MgAgNiAl [F-43m] | DFT (r2SCAN) | theoretical density 6.167 g/cm^3 | average nearest-neighbor distance ⟨d$_{NN}$⟩ 2.671 Å | a 6.168 Å | ⟨d⟩ from the Ag site to its 8 NNs 2.671 Å
Ni$_{2}$Si [Fm$\bar{3}$m] | DFT (r2SCAN) | theoretical density 6.629 g/cm^3 | average nearest-neighbor distance ⟨d$_{NN}$⟩ 2.279 Å | a 5.263 Å | ⟨d⟩ from the Ni site to its 4 NNs 2.279 Å [lab value: Ni2Si (Pnma): density 7.4 g/cm³ (300 K)]
ZnTe [F-43m], -1% biaxial strain in the (001) plane | DFT (r2SCAN) | theoretical density 5.662 g/cm^3 | average nearest-neighbor distance ⟨d$_{NN}$⟩ 2.639 Å | minimum first-shell distance around Zn 2.639 Å | longest Zn–neighbour distance in the first coordination sphere 2.639 Å | relative change in the (001) interplanar spacing 1.076 % [lab value: unstrained ZnTe (cubic, F-43m): density 5.636 g/cm³ (single crystal, 298 K)]
TiZrSnSe$_{6}$ [R3] | r2SCAN+rVV10 | theoretical density 5.405 g/cm^3 | average nearest-neighbor distance ⟨d$_{NN}$⟩ 2.607 Å | a 6.477 Å | c 18.56 Å | ⟨d⟩ from the Ti site to its 6 NNs 2.580 Å
CsKNaLuF$_{6}$ [I$\bar{4}$] | hybrid DFT (HSE06) | theoretical density 4.549 g/cm^3 | average nearest-neighbor distance ⟨d$_{NN}$⟩ 2.322 Å | a 6.271 Å | c 8.985 Å | average nearest-neighbor distance around K (CN = 8) 2.987 Å | average nearest-neighbor distance around Cs (CN = 8) 3.095 Å
MoCo$_{6}$Ga [P4/mmm] | DFT (r2SCAN) | theoretical density 9.813 g/cm^3 | average nearest-neighbor distance ⟨d$_{NN}$⟩ 2.493 Å | a 4.995 Å | c 3.521 Å | average nearest-neighbor distance around Co (CN = 12) 2.495 Å
TaHfW$_{4}$Mo$_{2}$ [P$\bar{4}$m2] | DFT (r2SCAN) | theoretical density 16.20 g/cm^3 | average nearest-neighbor distance ⟨d$_{NN}$⟩ 2.770 Å | a 4.532 Å | c 6.419 Å | ⟨d⟩ from the Hf site to its 8 NNs 2.789 Å
VC [Cmcm] | DFT (PBEsol) | theoretical density 6.399 g/cm^3 | average nearest-neighbor distance ⟨d$_{NN}$⟩ 1.985 Å | a 2.967 Å | unit cell dimension b 7.542 Å | c 2.920 Å | ⟨d⟩ from the C site to its 2 NNs 1.829 Å [lab value: VC (NaCl type, Fm-3m): density 5.65 g/cm³]
LiBC$_{4}$As$_{4}$ [P$\bar{4}$3m] | DFT (r2SCAN) | theoretical density 1.987 g/cm^3 | average nearest-neighbor distance ⟨d$_{NN}$⟩ 1.711 Å | a 6.734 Å | mean radius of the first coordination shell around the arsenic site 1.650 Å
Ru2GaGe [Fm-3m] | DFT (r2SCAN) | theoretical density 10.61 g/cm^3 | average nearest-neighbor distance ⟨d$_{NN}$⟩ 2.597 Å | a 5.997 Å | ⟨d⟩ from the Ru site to its 8 NNs 2.597 Å
BaO$_{2}$ [Cmcm] | DFT (PBEsol) | theoretical density 4.706 g/cm^3 | average nearest-neighbor distance ⟨d$_{NN}$⟩ 1.853 Å | a 5.994 Å | unit cell dimension b 7.720 Å | c 5.164 Å | ⟨d⟩ from the Ba site to its 8 NNs 2.672 Å [lab value: BaO2 (tetragonal, I4/mmm): density 5.43 g/cm³]
TaTiRu$_{10}$ [Imm2] | DFT (r2SCAN) | theoretical density 12.23 g/cm^3 | average nearest-neighbor distance ⟨d$_{NN}$⟩ 2.667 Å | a 8.198 Å | unit cell dimension b 8.672 Å | c 4.735 Å | average nearest-neighbor distance around Ta (CN = 12) 2.728 Å
CsZnAs [P6$_{3}$/mmc] | hybrid DFT (HSE06) | theoretical density 4.837 g/cm^3 | average nearest-neighbor distance ⟨d$_{NN}$⟩ 2.932 Å | a 4.282 Å | c 11.81 Å | ⟨d⟩ from the Cs site to its 12 NNs 3.852 Å
PtBa [P6$_{3}$/mmc] | DFT (r2SCAN) | theoretical density 9.084 g/cm^3 | average nearest-neighbor distance ⟨d$_{NN}$⟩ 2.991 Å | a 5.041 Å | c 5.522 Å | ⟨d⟩ from the Ba site to its 6 NNs 3.221 Å [lab value: a = 5.057, c = 5.42 Å (293 K, diffraction)]
SrP4 [P21/c] | DFT (r2SCAN) | theoretical density 2.760 g/cm^3 | average nearest-neighbor distance ⟨d$_{NN}$⟩ 2.334 Å | a 6.074 Å | unit cell dimension b 5.330 Å | c 7.936 Å | β (conventional cell) 97.85 °
Ag2CoAl3 [P4/mmm] | DFT (r2SCAN) | theoretical density 6.767 g/cm^3 | average nearest-neighbor distance ⟨d$_{NN}$⟩ 2.626 Å | a 2.937 Å | c 10.12 Å | ⟨d⟩ from the Ag site to its 14 NNs 2.926 Å
Ti$_{2}$PdTe$_{3}$Se$_{3}$ [R3] | r2SCAN+rVV10 | theoretical density 6.100 g/cm^3 | average nearest-neighbor distance ⟨d$_{NN}$⟩ 2.563 Å | a 6.321 Å | c 19.39 Å | ⟨d⟩ from the Ti site to its 6 NNs 2.657 Å
TaNbSb2O10 [Amm2] | DFT (r2SCAN) | theoretical density 4.774 g/cm^3 | average nearest-neighbor distance ⟨d$_{NN}$⟩ 1.875 Å | a 7.095 Å | unit cell dimension b 7.030 Å | c 9.446 Å | ⟨d⟩ from the Sb site to its 5 NNs 1.921 Å
Cs$_{3}$KPt$_{2}$H$_{4}$ [P$\bar{4}$m2] | DFT (r2SCAN) | theoretical density 4.760 g/cm^3 | average nearest-neighbor distance ⟨d$_{NN}$⟩ 2.196 Å | a 5.958 Å | c 8.177 Å | ⟨d⟩ from the Cs site to its 4 NNs 3.011 Å
BaAlAgGe2 [I-4m2] | DFT (r2SCAN) | theoretical density 6.114 g/cm^3 | average nearest-neighbor distance ⟨d$_{NN}$⟩ 2.817 Å | a 4.559 Å | c 10.91 Å | ⟨d⟩ from the Al site to its 4 NNs 2.685 Å
CsRbSnBrCl$_{3}$I$_{2}$ [C2] | hybrid DFT (HSE06) | theoretical density 3.716 g/cm^3 | average nearest-neighbor distance ⟨d$_{NN}$⟩ 2.808 Å | a 10.90 Å | unit cell dimension b 11.61 Å | c 7.716 Å | β (conventional cell) 134.7 °
Y$_{4}$Fe$_{4}$BC$_{3}$ [I4mm] | DFT (r2SCAN) | theoretical density 5.748 g/cm^3 | average nearest-neighbor distance ⟨d$_{NN}$⟩ 2.226 Å | a 4.845 Å | c 15.40 Å | average nearest-neighbor distance around B (CN = 4) 2.011 Å | average nearest-neighbor distance around C (CN = 4) 1.942 Å
WIr$_{2}$Cu [I4/mmm] | DFT (r2SCAN) | theoretical density 18.78 g/cm^3 | average nearest-neighbor distance ⟨d$_{NN}$⟩ 2.675 Å | a 3.913 Å | c 7.298 Å | ⟨d⟩ from the Ir site to its 12 NNs 2.706 Å
Ga$_{3}$AlInBi$_{3}$Sb$_{2}$ [P1] | DFT (r2SCAN) | theoretical density 6.347 g/cm^3 | average nearest-neighbor distance ⟨d$_{NN}$⟩ 2.712 Å | a 6.352 Å | unit cell dimension b 7.758 Å | c 7.779 Å | average nearest-neighbor distance around Al (CN = 4) 2.738 Å